Calculated properties

When ordered WSe1.5Te0.5 (No. 164) is calculated with HSE06@PBE, the theoretical bandgap is 1.08 eV.
When CrTaS4 (P-6m2) (at 2 GPa) is calculated with optB88-vdW, the theoretical bandgap is 0.00 eV.
We ran HSE06@PBE on HfZrSn2S8 (C2/m) (+0.5% uniaxial strain along [010]) and found that its theoretical bandgap is 1.17 eV.
We ran HSE06@PBE on kyawthuite (BiSbO4) (No. 15) (shear strain of +3.6% between the [010] and [001] directions) and found that its theoretical bandgap is 4.11 eV.
We ran HSE06@PBE on a sheet of MoW2S3Se3 (uniaxial strain of +2.4% in the sheet plane, transverse to the shortest primitive vector) and found that its theoretical bandgap is 2.22 eV.
When a sheet of VCrF6 is calculated with HSE06 hybrid DFT (remark: doubtful: the run may have ended in a false, metastable or unconverged electronic or spin state), the theoretical bandgap is 0.00 eV.
We ran DFT-LDA on a sheet of MoNbO4 and found that its theoretical bandgap is 0.00 eV.
We ran GGA-PBEsol on Co3Pd2 (No. 166) (+1.6% (001) biaxial strain, out-of-plane dimension fixed) and found that its theoretical bandgap is 0.00 eV.
When BP (No. 187) (biaxial ε_∥ = -1%, (0001) plane) is calculated with GFN1-xTB (tight binding), the theoretical bandgap is 0.71 eV. Measurements on unstrained BP (adamantine, F-43m) find a band gap of 2.0 eV (300 K).
We ran GGA-PBE on Ti2TaVSi4 (Pmm2) (+1% biaxial strain in the (001) plane) and found that its theoretical bandgap is 0.00 eV.
When FeNi (No. 129) (biaxial ε_∥ = +1%, (110) plane) is calculated with WC, the theoretical bandgap is 0.00 eV.
We ran GFN1-xTB (tight binding) on B6N5P (No. 155) and found that its theoretical bandgap is 1.78 eV.
We ran GGA-PBEsol on BiScO3 (No. 194) and found that its theoretical bandgap is 1.78 eV.
When Al2Ga4InYN8 (No. 6) (uniaxial strain ∥ [100]: +2.4%) is calculated with PBE0@PBE, the theoretical bandgap is 3.21 eV.
We ran GGA-PBEsol on Co3FeB4 (No. 6) and found that its theoretical bandgap is 0.00 eV.
When Ta2Sr3S7 (No. 12) (pressure: 1 GPa) is calculated with r2SCAN+rVV10, the theoretical bandgap is 0.00 eV.
When ordered Ga1.5Al0.5O3 (No. 8) (shear strain of +4.5% between the [100] and [010] directions) is calculated with GGA-PBEsol, the theoretical bandgap is 2.43 eV. When Ga1.5Al0.5O3 (alloy, monoclinic beta, C2/m) is measured, the band gap is 5.15 eV (film, XPS energy loss onset).
When GeSi11 (No. 25) (uniaxial strain ∥ [010]: +3%) is calculated with GW (G0W0 from PBE), the theoretical bandgap is 0.67 eV.
We ran GW (G0W0 from PBE) on orthorhombic TiBaO3 (biaxial ε_∥ = -3%, (001) plane) and found that its theoretical bandgap is 3.94 eV. In the lab, unstrained TiBaO3 (perovskite, P4mm) shows a band gap of 3.3 eV (approximate).
When Mn2Nb (No. 194) (FM ordering) is calculated with GGA-PBE, the theoretical bandgap is 0.00 eV.
When Ni2OS (No. 166) is calculated with SCAN, the theoretical bandgap is 1.25 eV.
When SbB5N6 (No. 38) is calculated with r2SCAN+D3(BJ), the theoretical bandgap is 0.00 eV.
When NbTaK2O6 (No. 225) is calculated with GGA-PBEsol, the theoretical bandgap is 1.80 eV. When KTa0.5Nb0.5O3 (alloy) is measured, the band gap is 3.6 eV.
We ran HSE06 hybrid DFT on AlGaNP (No. 160) and found that its theoretical bandgap is 0.00 eV.